Compound  Symmetry  Case  Functional  Remark  Result  measured
tetragonal Al3Au4Sr2Ge  P-4m2  Ga dopant on a Ge site, 1 in 4  HSE  -  density of states within about 0.4 eV of the Fermi energy 0.350 states/eV per atom  -
Ti6PtSn2  P-62m  Cd substituting for Sn, 1 in 6  r²SCAN  doubtful  substitutional energy 1.44 eV  -
trigonal Al5NiPt3  P3m1  -  PET-OMat-S (machine-learned potential)  -  incompressibility 129 GPa  -
cubic KTaO3 (potassium tantalate)  Pm-3m  -  HSE  -  calculated max. energy gap near EF 3.499 eV; calculated energy separation between the highest filled and lowest empty states 3.499 eV  band gap 3.5 eV (perovskite)
MoRh2  Pnma  Fe substituting for Rh (site 1 of 2), 1 in 16  r2SCAN+rVV10  -  substitutional energy 1.24 eV  -
rutile ruthenium dioxide  -  -  GGA-PBEsol  -  heat of formation -1.11 eV per atom  formation enthalpy -313.5 kJ/mol (298.15 K, solid-electrolyte emf with measured heat capacities)
orthorhombic Y2CaO4  Cmcm  -  GGA-PBEsol  -  incompressibility 129 GPa  -
Ti4Co7Ge6  Im-3m  -  r2SCAN+SOC  -  density of states within about 0.4 eV of the Fermi energy 0.736 states/eV per atom  -
(10-10)-oriented hexagonal Al3Ga2IrSc3 surface  P-62m  17.2 Å film  GGA-PBEsol  -  work function 3.66 eV  -
hexagonal RhLa2Si3  P6/mmm  Ge dopant on a Si site, 1 in 12  r2SCAN+SOC  -  density of states within about 0.4 eV of the Fermi energy 0.430 states/eV per atom  -
monoclinic ZrCuI6  C2  neutral I monovacancy (next to 1 Zr), 32-atom cell  LDA  doubtful: the moment doesn't fit the electron count, so bands are partly filled on this k-mesh  total spin magnetic moment of the cell 2.862 Bohr magnetons; maximum local spin moment 0.257 Bohr magnetons  -
tetragonal Cd5MgTe6  P-4m2  neutral interstitial Cd, 24-atom cell  r²SCAN  -  largest displacement magnitude among host-lattice atoms 0.196 Å  -
monoclinic Ag5IrCa6  C2/m  -  LDA  -  density of states within about 0.4 eV of the Fermi energy 0.564 states/eV per atom  -
(0001)-oriented hexagonal InPd3 surface  P63/mmc  6.8 Å film  r2SCAN+rVV10  -  calculated electronic band gap 0.00 eV  -
trigonal CoV2BaO8  P-3  -  r²SCAN  -  heat of formation -2.28 eV per atom  -
YNbSn  P4/nmm  (100) surface, 6.2 Å film  HSE  -  calculated electronic band gap 0.00 eV  -
(001)-oriented tetragonal Ir2Mo surface  I41/amd  5.8 Å film  GGA-PBEsol  -  work function 5.03 eV  -
tetragonal NiPdPt3Fe5  P4mm  -  GGA-PBEsol  -  total magnetic moment per atom 1.61 μB/atom  -
Ni (nickel)  -  (311) facet, 11.5 Å film  GGA-PBEsol  -  work function 4.81 eV  Ni (Fm-3m): work function 5.15 eV (clean metal electrode)
rhombohedral Ga2NiFe4  R-3m  neutral antisite Ni on the Fe sublattice (next to 7 Fe, 4 Ga and 3 Ni), 28-atom cell  r²SCAN  -  average outward displacement of the defect's nearest neighbors -0.002 Å; largest displacement magnitude among host-lattice atoms 0.059 Å  -
GaAs (gallium arsenide)  -  In dopant on a Ga site, 1 in 27  r2SCAN+D3(BJ)  -  substitutional energy 0.35 eV  -
monoclinic TiHfN  C2/m  neutral antisite Ti on the Hf sublattice, 36-atom cell, from the pure elements  HSE  doubtful: it includes the strain energy of another functional's geometry  E_f 0.02 eV  -
GaAuNi2  -  film with its surfaces parallel to the (100) planes, about 9 Å thick (on the ordered crystal's own axes), with Pt for the outermost Ni  GGA-PBEsol  -  density of states within about 0.2 eV of the Fermi energy 0.513 states/eV per atom  -
(110)-oriented monoclinic CoFeSb4 surface  P2/m  8.4 Å film  LDA  doubtful: it includes the strain energy of another functional's geometry  surface energy σ 1.12 J/m²  -